DFT results

PBEsol run on tetragonal TiInN₂ (P4/mmm, tetragonal) finished: elastic constant C13 = 148.8 GPa, elastic constant C33 = 289.1 GPa, elastic constant C44 = 93.97 GPa, Poisson's ratio (Voigt–Reuss–Hill average) = 0.288, longitudinal sound speed in the polycrystalline material = 7.085 km s⁻¹, vt (polycrystal) = 3.867 km s⁻¹
revPBE run on tetragonal Hf₃NbO₈ (P4/mmm, tetragonal) finished: theoretical bandgap = 0.00 eV
vdW-DF-cx run on orthorhombic CaCo₂CO (Fmmm, orthorhombic) finished: mean density of states in a window of roughly ±0.2 eV centred on EF = 0.477 states/eV per atom
PBE run on Fe3Ga (Fm-3m), on the lattice of Fe3Si finished: mean density of states in a window of roughly ±0.2 eV centred on EF = 0.802 states/eV per atom, average Fermi velocity = 2.558 10⁵ m/s, DOS spin polarization near EF = -29.71 %, highest spin moment of any atom = 2.319 Bohr magnetons; vs experiment: unstrained Fe3Ga (Fm-3m): ordered moment = 2.5 μB (for Fe)
PBE run on tetragonal MoGeSi (I4mm, tetragonal), +4.5% uniaxial deformation along [110] finished: mean atomic volume = 15.0 Å³/atom
r2SCAN run on trigonal ZrSi₃O₈ (P3, trigonal) finished: cell length a = 5.280 Å, lattice constant c = 9.140 Å, ρ = 2.283 g/cc, nearest-neighbor distance averaged over all atoms = 1.640 Å, minimum first-shell distance around O = 1.603 Å, maximum distance from O to its first-shell neighbors = 1.621 Å
LDA run on rock-salt gallium antimonide finished: mean atomic volume = 23.1 Å³/atom
PBE run on cubic Y₃TlZnP₄ (P4̄3m, cubic), at a pressure of 1 GPa finished: theoretical smallest direct gap = 1.802 eV
AM05 run on VWN2 (P63/mmc) (remark: doubtful: it includes the strain energy of another functional's geometry) finished: formation energy = -0.84 eV atom⁻¹
PBE run on rhombohedral silver chromium diselenide (R3m, rhombohedral) finished: cell length a = 3.753 Å, lattice constant c = 21.08 Å, ρ = 6.158 g/cc, nearest-neighbor distance averaged over all atoms = 2.547 Å, minimum first-shell distance around Cr = 2.529 Å, maximum distance from Cr to its first-shell neighbors = 2.583 Å; vs experiment: a = 3.68, c = 21.217 Å (powder X-ray diffraction)
EAM (force field) run on Fe5Co3Ni2 (Cmmm), -1% biaxial strain in the (001) plane finished: mean atomic volume = 11.3 Å³/atom
LDA (VWN) run on monoclinic IrPtNi₂Si₄ (Pm, monoclinic) finished: mean density of states in a window of roughly ±0.2 eV centred on EF = 0.279 states/eV per atom
PBEsol run on trigonal Mn₆O (P3̄1m, trigonal) finished: mean density of states in a window of roughly ±0.2 eV centred on EF = 1.147 states/eV per atom
PBEsol run on hexagonal rhenium trioxide (P6₃22, hexagonal), +3% biaxial strain in (0001), no Poisson relaxation (remark: without LO-TO splitting) finished: highest phonon wavenumber at q = 0 (without LO–TO splitting) = 858 cm⁻¹
PET-OMAD-S (machine-learned potential) run on tetragonal PbMgS₂ (I4/mcm, tetragonal) finished: formation energy = -0.86 eV atom⁻¹
GW (G0W0 from PBE) run on rhombohedral magnesium metastannate (R3c, rhombohedral) finished: theoretical bandgap = 4.11 eV; vs experiment: MgSnO3 (phase not stated): optical gap = 3.38 eV (film, direct allowed, spray-deposited from 1:1 Mg:Sn solution, annealed at 500 C, Tauc plot)